Computed values

Formula  Symmetry  experimental value  Method  Remark  Result
cubic Sc$_3$InN (110)/hexagonal CaP (10$\bar{1}$0)  -  -  r²SCAN+rVV10 with HSE06 band edges  this method failed a lab check: a barrier's change between two metals on one substrate  barrier height Φ$_{Bn}$ 0.465 eV; barrier height Φ$_{Bp}$ 0.562 eV
P63/mmc Ti2AlN(0001) on Cmce KO(111)  -  -  r²SCAN+rVV10  this method failed a lab check: work of separation  work per unit area to separate the interface into two free surfaces 0.437 J/m2
rhombohedral RbIO$_3$ (11$\bar{2}$0)/tetragonal AlGaAs$_2$ (112) [zincblende (110)] heterojunction  -  -  r²SCAN+rVV10 with HSE06 band edges  -  valence band offset of RbIO$_3$ with respect to AlGaAs$_2$ -2.85 eV; conduction band offset of RbIO$_3$ with respect to AlGaAs$_2$ -1.02 eV
body-centered cubic W (110)/orthorhombic Sr$_2$PdO$_3$ (001)  -  -  r²SCAN+rVV10 with HSE06 band edges  this method failed a lab check: a barrier's change between two metals on one substrate  barrier height Φ$_{Bn}$ 0.372 eV; barrier height Φ$_{Bp}$ 1.66 eV
Sb (0001) on anti-CdI2-structured Ta$_2$C (01$\bar{1}$2)  -  -  r²SCAN+rVV10  -  reversible work per unit area to separate the interface into two free surfaces 1.40 J/m2; Young contact angle θ$_Y$ 0 °; interfacial separation 2.35 Å
F-43m HoAuSn(100) on P42/mnm SnO2(110), fit 3  -  -  r²SCAN+rVV10  -  work per unit area to separate the interface into two free surfaces 1.92 J/m2; d$_{min}$ (film–substrate) 2.15 Å; interfacial dipole -1.91 eV
RuLaSi  P4/nmm  volume = 20.92 Å³/atom (diffraction)  r2SCAN  -  volume per atom 21.6 Å³/atom
Fm-3m K2PtCl6(100) on P2/c ZnWO4(010)  -  -  r²SCAN+rVV10  -  work per unit area to separate the interface into two free surfaces 0.295 J/m2; d$_{min}$ (film–substrate) 2.58 Å; interfacial dipole -0.937 eV
anti-Ruddlesden–Popper Ca$_4$As$_2$O  -  -  r2SCAN  -  ρ$_{calc}$ 3.42 g/cm3; formation energy with respect to competing phases -51 meV atom⁻¹; cohesive energy 4.37 eV per atom
monoclinic BiVO$_4$ (110) with a tetragonal RbN$_3$ (100) overlayer  -  -  r²SCAN+rVV10  -  work per unit area to separate the interface into two free surfaces 0.560 J/m2; d$_{min}$ (film–substrate) 2.57 Å; interfacial dipole -0.298 eV
cubic HfO$_2$ (111) with a cubic Ca (111) overlayer  -  -  r²SCAN+rVV10  -  d$_{min}$ (film–substrate) 2.29 Å; interfacial dipole -0.208 eV
GaSbO$_4$  I4$_1$md  -  r2SCAN  -  total magnetic moment per atom 0.00 μB per atom
R-3m As(0001) on Fd-3m HfW2(100)  -  -  r²SCAN+rVV10  -  work per unit area to separate the interface into two free surfaces 3.46 J/m2; d$_{min}$ (film–substrate) 2.49 Å; work function difference (As minus HfW$_2$) 0.481 eV
orthorhombic Ca$_2$Ge (001) with a hexagonal Re (10$\bar{1}$0) overlayer  -  -  r²SCAN+rVV10  -  d$_{min}$ (film–substrate) 2.49 Å; interfacial dipole 2.06 eV
tetragonal CaO$_2$ (001) with a monoclinic Ba$_3$P$_{14}$ (010) overlayer  -  -  r²SCAN+rVV10  -  work per unit area to separate the interface into two free surfaces 1.13 J/m2; d$_{min}$ (film–substrate) 1.59 Å; interfacial dipole 1.22 eV
junction between CaZrO$_3$ and LaSc$_{0.5}$Al$_{0.5}$O$_3$, coherently strained to (001)-oriented SrTiO$_3$  -  -  a dielectric-dependent hybrid + spin-orbit coupling  -  valence band offset of CaZrO3 with respect to LaSc0.5Al0.5O3 -0.433 eV; theoretical band gap of CaZrO$_3$ 6.23 eV; theoretical band gap of LaSc0.5Al0.5O3 6.46 eV
cubic ZnS (100) with a face-centered cubic Pd (100) overlayer, lattice match 2  -  -  r²SCAN+rVV10  -  d$_{min}$ (film–substrate) 2.27 Å; interfacial dipole -1.29 eV
tetragonal AlInAs$_2$ (100) [zincblende (110)] with a B3 AlSb (100) overlayer  -  -  r²SCAN+rVV10  -  work per unit area to separate the interface into two free surfaces 1.31 J/m2; d$_{min}$ (film–substrate) 2.39 Å; interfacial dipole 0.789 eV
orthorhombic LaLuO$_3$ (100)/cubic InP (110) heterojunction  -  -  r²SCAN+rVV10 with HSE06 band edges  -  valence band offset of LaLuO$_3$ with respect to InP -2.15 eV; conduction band offset of LaLuO$_3$ with respect to InP 3.03 eV
R-3m Sb2Te2Se(0001) on F-43m GaAs(111)A, fit 2  -  -  r²SCAN+rVV10 with HSE06 band edges  -  valence band offset of Sb$_2$Te$_2$Se with respect to GaAs -0.361 eV
Pm-3m SrHg(110) on F-43m SiGe(110)  -  -  r²SCAN+rVV10 with HSE06 band edges  this method failed a lab check: a barrier's change between two metals on one substrate  barrier height Φ$_{Bn}$ 0.876 eV; barrier height Φ$_{Bp}$ 0.133 eV
BaSiS$_3$  P2$_1$/c  -  HSE06 with spin-orbit coupling where it matters, at 300 K  -  n-type DOS effective mass m$_d$* at the HSE06 level 2.32 m₀
Fm-3m MgSe(100) on P41212 MgAs4(101)  -  -  r²SCAN+rVV10  -  work per unit area to separate the interface into two free surfaces 0.488 J/m2; d$_{min}$ (film–substrate) 2.48 Å; interfacial dipole -0.513 eV
junction between AlSb$_{0.125}$As$_{0.875}$ and InAs, coherently strained to (001)-oriented InP  -  -  HSE06 + spin-orbit coupling  -  conduction band offset of InAs with respect to AlSb0.125As0.875 -0.839 eV; valence band offset of AlSb0.125As0.875 with respect to InAs -0.379 eV; theoretical band gap of AlSb0.125As0.875 1.54 eV; theoretical band gap of InAs 0.319 eV
Fm-3m NaCl(100) on Pm-3m Rb3AuO(100)  -  -  r²SCAN+rVV10 with HSE06 band edges  -  valence band offset of NaCl with respect to Rb$_3$AuO -3.53 eV; conduction band offset of NaCl with respect to Rb$_3$AuO 2.18 eV
orthorhombic BaB$_2$Se$_6$ (001)/monoclinic Cu$_2$GeSe$_3$ (010) heterojunction  -  -  r²SCAN+rVV10 with HSE06 band edges  -  valence band offset of BaB$_2$Se$_6$ with respect to Cu$_2$GeSe$_3$ -0.605 eV; conduction band offset of BaB$_2$Se$_6$ with respect to Cu$_2$GeSe$_3$ 1.50 eV
SrCd2Ga2  I4/mmm  -  r2SCAN  -  misfit strain for the best symmetry-preserving match to diamond(001) 10.9 %; MCIA on diamond(001) (strain ≤ 2%) 82 Å²; lattice mismatch strain with (001) diamond for the best simple match that retains symmetry 10.9 %; misfit strain for the best simple match to diamond(001) 10.9 %
rhombohedral Ga$_2$O$_3$ (01$\bar{1}$2) with a body-centered cubic Ta (110) overlayer, lattice match 2  -  -  r²SCAN+rVV10  this method failed a lab check: work of separation  work per unit area to separate the interface into two free surfaces 3.34 J/m2
Nowotny–Juza LiZnN (110) with a hexagonal Tc (10$\bar{1}$1) overlayer  -  -  r²SCAN+rVV10  this method failed a lab check: work of separation  work per unit area to separate the interface into two free surfaces 3.12 J/m2
ZrLa$_2$O$_5$  Pnma  -  r2SCAN  -  ρ$_{calc}$ 5.95 g/cm3; formation energy with respect to competing phases 20 meV atom⁻¹; cohesive energy 7.21 eV per atom
vertical In2Se3-oct/MoS$_2$ heterostructure of monolayers  -  -  r²SCAN+rVV10  -  areal binding energy 15.4 meV/Å²; interlayer spacing 3.41 Å; interfacial dipole 0.0815 eV
cubic NdB$_6$ (111) with a face-centered cubic Pd (111) overlayer  -  -  r²SCAN+rVV10  -  work per unit area to separate the interface into two free surfaces 3.20 J/m2; d$_{min}$ (film–substrate) 2.10 Å; work function difference (Pd minus NdB$_6$) 1.16 eV